* LiLa2O3H (space group Immm): r²SCAN lattice constant a 3.565 Å, lattice constant b 3.769 Å, lattice constant c 12.88 Å, density 6.402 g/cm³, mean distance to the nearest neighbour 2.117 Å; vs observed: a = 3.572, b = 3.764, c = 12.979 Å (on the paper's own axes), density = 6.4 g/cm³ (orthorhombic, approximate value)
* AgInSn (space group C2/m), -1% uniaxial strain along [001]: r²SCAN lattice constant a 7.901 Å, lattice constant b 4.559 Å, lattice constant c 8.618 Å, density 7.633 g/cm³, mean distance to the nearest neighbour 2.834 Å, shortest distance from Ag to its first shell of neighbours 2.804 Å
* Fe6SnSi (iron tin silicide) (space group P4/mmm), no spin: PBEsol lattice constant a 3.645 Å, density 8.922 g/cm³, mean distance to the nearest neighbour 2.428 Å
* In2SbAsS6Se2 (space group P1): HSE06 lattice constant a 6.395 Å, lattice constant b 6.504 Å, lattice constant c 8.537 Å, density 3.662 g/cm³, mean distance to the nearest neighbour 2.318 Å